Zr4Hf2CB5 (P3m1), uniaxial [0001] strain of -2%; PBEsol; volume 13.8 Å³ per atom
Pt6FeCo (I4/mmm); PBEsol; volume 14.2 Å³ per atom
AlGaScN3 (P3m1); PET-OMAD-S (machine-learned potential); volume 12.0 Å³ per atom
ReWMo2O12 (I4mm), +1.2% uniaxial strain along [001]; MACE-MPA-0 (machine-learned potential); volume 14.5 Å³ per atom
gallium nitride (P6_3/mmc); optB88-vdW; volume 16.0 Å³ per atom; vs experiment: GaN (P63mc): volume = 11.52 Å³/atom (diffraction)
BaSrTi2O6 (P4/mmm), +2% uniaxial strain along [110]; rigid-ion Morse (force field); volume 12.5 Å³ per atom
Ge4N4OS (Cm), biaxial ε∥ = -3%, (001) plane; LDA; volume 13.5 Å³ per atom
Cr (Im-3m), at 9 GPa; r2SCAN; volume 10.9 Å³ per atom; vs experiment: Cr (Im-3m) at ambient pressure: volume = 11.99 Å³/atom (diffraction)